PBE+D3(BJ) gives 1T-hafnium disulphide (P-3m1) a Hill shear modulus of 28.68 GPa, an E<sub>VRH</sub> of 69.46 GPa, a c<sub>11</sub> of 146.5 GPa, a c<sub>12</sub> of 27.14 GPa and a c<sub>13</sub> of 8.30 GPa.
HSEsol gives trigonal ordered In<sub>0.75</sub>Al<sub>0.25</sub>P (P3m1) a computed energy gap of 1.9 eV. Experiment gives In0.75Al0.25P (alloy, P63mc) a band gap of 2.05 eV (nanostructure, 300 K, cathodoluminescence).
Stillinger-Weber (force field) gives CdHg4S5 (I-4m2) (+4.5% uniaxial strain along [110]) an E(ε) − E(0) of 8.965 meV/atom and a σ<sub>uniaxial</sub> (tensile > 0) of 2.613 GPa.
EAM (force field) gives monoclinic ordered W<sub>0.25</sub>Mo<sub>0.75</sub> (P2/m) (remark: without LO-TO splitting) a highest-frequency Γ mode without LO–TO splitting of 279 1/cm.
SevenNet-l3i5 (machine-learned potential) gives rhombohedral ordered GaP<sub>0.875</sub>As<sub>0.125</sub> (R3) (+2% biaxial strain parallel to (0001)) a volume of 20 Å³/atom.
DFT (PBEsol) predicts that rhombohedral RbGeI3 (R3m) (+3% biaxial strain in the (10-10) plane, other dimensions held) (remark: doubtful: the k-mesh, or the interpolation on it, may be too coarse) has a mean distance to the closest neighbouring atom of 3.032 Å, a shortest I nearest-neighbour distance of 2.806 Å and a distance from I to its farthest first-shell neighbor of 3.169 Å.
PBE+rVV10L gives trigonal Mo<sub>3</sub>CrN<sub>4</sub> (P-3m1) (uniaxially strained by +0.8% along [1-100]) an electronic DOS in a window of about ±0.2 eV centered on the Fermi energy of 0.571 states/eV per atom.
DFT (PBE) predicts that orthorhombic Ta<sub>2</sub>S<sub>5</sub> (Pbam) has an enthalpy of formation of -0.7 eV per atom.
rev-vdW-DF2 predicts that rhombohedral BiSbTe<sub>3</sub> (R3m) has an electronic DOS in a window of about ±0.2 eV centered on the Fermi energy of 0.297 states/eV per atom.
DFT (PBE) predicts that orthorhombic WRuO<sub>4</sub> (Cmmm) (-1.2% biaxial strain parallel to (001)) has an electronic DOS in a window of about ±0.2 eV centered on the Fermi energy of 0.528 states/eV per atom, an E(ε) − E(0) of 3.988 meV/atom and an avg. in-plane stress (+ = tension) of -4.326 GPa.
rSCAN predicts that Pt2ZnAg (P4/mmm) (-2% biaxial strain in the (001) plane) has a computed energy gap of 0.0 eV.
DFT (r2SCAN) gives cubic K<sub>2</sub>TaSbO<sub>6</sub> (Fm-3m) a conduction-band effective mass of 0.36 mₑ.
DFT (PBEsol) gives D023 hafnium trialuminide (I4/mmm) (under 10 GPa) an electronic DOS in a window of about ±0.2 eV centered on the Fermi energy of 0.270 states/eV per atom.
DFT (PBEsol) predicts that monoclinic magnesium metavanadate (C2/m) has a volume of 13 Å³/atom. As measured, MgV2O6 (C2/m) has a volume of 11.28 Å³/atom (diffraction).
PET-OMAD-S+D3(BJ) (machine-learned potential) predicts that rhombohedral ordered In<sub>0.2</sub>Ga<sub>0.6</sub>Al<sub>0.2</sub>Sb (R3m) has a bulk modulus of 52 GPa.
GW (G0W0@PBEsol) gives rhombohedral B<sub>5</sub>AlN<sub>6</sub> (R3) (uniaxially strained by +2% along [0001]) a computed lowest direct band-gap energy E<sub>dir</sub> of 7.130 eV.
DFT (r2SCAN) predicts that orthorhombic As<sub>3</sub>N<sub>5</sub> (Imm2) (-2.4% biaxial strain parallel to (100)) has a volume of 11 Å³/atom.
DFT (PBE) gives τ-manganese aluminum (at the lattice parameters of MnGa) a mean distance to the closest neighbouring atom of 2.652 Å and an Al-site bond length averaged over the 12 nearest neighbours of 2.671 Å.
SCAN predicts that AlB2-type tantalum diboride (under 6 GPa) has a volume of 9 Å³/atom. Measurements on TaB2 (P6/mmm) at ambient pressure find a volume of 8.93 Å³/atom (diffraction).
RPBE predicts that cubic TiMo<sub>6</sub>Al (Pm-3) has a volume of 16 Å³/atom.
EAM (force field) gives cubic NiCu<sub>7</sub> (Fm-3m) (-1% biaxial strain parallel to (001)) an E(ε) − E(0) of 1.010 meV/atom and an avg. in-plane stress (+ = tension) of -1.425 GPa.
AM05 gives rhombohedral ordered PbSe<sub>0.5</sub>Te<sub>0.5</sub> (R-3m) (remark: without LO-TO splitting) a highest-frequency Γ mode without LO–TO splitting of 126 1/cm.
DFT (PBEsol) gives CsCl-type CaTl (Pm-3m) an enthalpy of formation of -0.5 eV per atom. Experimentally, it has a formation enthalpy of -39 kcal/mol (CsCl type, 298 K).
PET-OMat-S (machine-learned potential) predicts that trigonal ordered Mg<sub>0.25</sub>Zn<sub>0.75</sub>S (P3m1) (+0.75% biaxial strain parallel to (0001)) has a lowest zone-center optical phonon frequency (negative if imaginary) of 54.14 1/cm.